First-principles data

Q: What does RPBE give for EuBa₂SbO₆ (Fm3̄m)?
A: The cell volume per atom is 16.3 Å³/atom.
In experiments on it, the volume is 15.29 Å³/atom (diffraction).

Q: What does r2SCAN give for TlBiS2 (R-3m)?
A: The cell volume per atom is 27.4 Å³/atom.
When TlBiS2 (R-3m) is measured, the volume is 26.59 Å³/atom (295 K, diffraction).

Task: estimate the rev-vdW-DF2 result for Pd3P2S8 (P-3m1).
Answer: cell volume per atom 23.0 Å³/atom
When it is measured, the volume is 22.54 Å³/atom (diffraction).

Task: estimate the OFR2 result for 2H-WSe₂.
Answer: cell volume per atom 20.9 Å³/atom
Experiment gives it a volume of 20.15 Å³/atom (diffraction).

Q: What does PET-OMATPES (a learned potential that was trained on r2SCAN), at its own relaxed structure and not DFT's give for CaC2-type LuC₂?
A: The cell volume per atom is 12.7 Å³/atom.

Q: What does HSE06+D3 give for Nd₃Te₄ (I4̄3d)?
A: The cell volume per atom is 28.8 Å³/atom.
As measured, Nd3Te4 (I-43d) has a volume of 29.95 Å³/atom (diffraction).

Q: What does PET-OMat (a learned potential that was trained on PBE), at its own relaxed structure and not DFT's give for Cr₅Ge₃ (I4/mcm)?
A: The cell volume per atom is 13.2 Å³/atom.

Q: What does LAK give for rhombohedral CsGeCl₃?
A: The cell volume per atom is 32.7 Å³/atom.

Q: What does r2SCAN give for stannite SnZnCu₂Se₄?
A: The cell volume per atom is 23.1 Å³/atom.
Experimentally, it has a volume of 22.93 Å³/atom (diffraction).

Task: estimate the r2SCAN0 result for Rb3Ta2AsS11 (Cc).
Answer: cell volume per atom 27.0 Å³/atom
Measurements on it find a volume of 25.67 Å³/atom (100 K, diffraction).

Task: estimate the LAK result for monoclinic MoO2 (P21/c).
Answer: cell volume per atom 11.4 Å³/atom
As measured, MoO2 (P21/c) has a volume of 10.96 Å³/atom (diffraction).

Task: estimate the PBE result for hexagonal P₄O₁₀ (remark: it relaxed far from the starting structure).
Answer: cell volume per atom 19.5 Å³/atom
Measurements on it find a volume of 14.59 Å³/atom (diffraction).